DFT results

zinc telluride (space group P6$_{3}$/mmc), fixed MnTe cell / DFT-LDA / calculated band gap: 0.00 eV [experiment: unstrained ZnTe (zincblende, F-43m): band gap 2.3 eV]
LiPSe2 (space group Cc), +2.4% biaxial strain in the (100) plane / GGA-PBE / calculated band gap: 1.06 eV
InGaAsP (space group R3m) / HSE / calculated band gap: 0.69 eV
high quartz (silicon dioxide), under biaxial strain of +3% in the (0001) plane / HSE06@PBE / calculated band gap: 7.24 eV [experiment: unstrained SiO2 (phase not stated): band gap 9.0 eV (indirect)]
SnGeSi$_{2}$O$_{8}$ (space group P1), under biaxial strain of +0.5% in the (001) plane / HSE06@PBE / calculated band gap: 4.88 eV
TaVWN$_{3}$ (space group Amm2), P = 6 GPa / LAK / calculated band gap: 0.00 eV
hexagonal alpha-aluminium sulphide / PBE0@PBE / calculated band gap: 4.83 eV [experiment: band gap 4.1 eV]
AuInCl$_{4}$ (space group C2/m), P = 1 GPa / HSE / calculated band gap: 2.24 eV
WMo3Se2Te6 (space group P3m1) / GGA-PBE / calculated band gap: 0.62 eV
sodium nickel fluoride (space group Cmcm) / GGA-PBEsol (remark: doubtful) / calculated band gap: 1.07 eV
Si$_{3}$C$_{2}$Ge (space group Cm) / r²SCAN / calculated band gap: 0.00 eV
zinc-blende mercuric selenide (space group F$\bar{4}$3m), under biaxial strain of -1.2% in the (111) plane / PBE0 / calculated band gap: 0.00 eV [experiment: unstrained HgSe (F-43m): band gap 0.0 eV (zero-gap material)]
In$_{4}$SeS$_{3}$ (space group P1), under biaxial strain of +1.5% in the (001) plane / HSE06@PBE / calculated band gap: 1.96 eV
PdNiGeSi (space group Pmc2$_{1}$), under biaxial strain of +1% in the (001) plane / DFT-LDA / calculated band gap: 0.00 eV
Zn$_{3}$InScO$_{6}$ (space group R3m) / GGA-PBEsol / calculated band gap: 1.00 eV
Ta$_{2}$W$_{2}$Se$_{5}$Te$_{3}$ (space group P3m1), -2.25% biaxial (0001) strain at constant perpendicular cell length / PBE+D3(BJ) / calculated band gap: 0.00 eV
BaZrO3 (space group Pm-3m), on the lattice of BaMoO3 / GGA-PBE / calculated band gap: 3.36 eV [experiment: unstrained BaZrO3 (Pm-3m): band gap 4.93 eV (powder, diffuse reflectance)]
GaB$_{5}$N$_{4}$P$_{2}$ (space group Amm2), P = 4.5 GPa / HSE06@PBE / calculated band gap: 1.02 eV
cobalt difluoride (space group P4$_{2}$/mnm) / PW91+U / calculated band gap: 4.05 eV
nickel titanium (space group P4/nmm) / optB86b-vdW / calculated band gap: 0.00 eV [experiment: TiNi (austenite, Pm-3m): band gap 0 eV (metallic, no gap)]
FeNiB$_{2}$ (space group Imma) / revPBE / calculated band gap: 0.00 eV
rhombohedral perovskite lanthanum aluminum oxide, under biaxial strain of -1% in the (0001) plane / DFT-LDA / calculated band gap: 3.89 eV [experiment: unstrained LaAlO3 (R-3c): band gap 5.6 eV (single crystal, optical measurement)]
altaite (lead(II) telluride) / GW (G₀W₀@PBE) / calculated band gap: 1.09 eV [experiment: band gap 0.19 eV (rock salt, 4 K, earlier experiment)]
As$_{3}$N$_{5}$ (space group Imm2), under biaxial strain of +2.4% in the (100) plane / PBE0@PBE / calculated band gap: 3.02 eV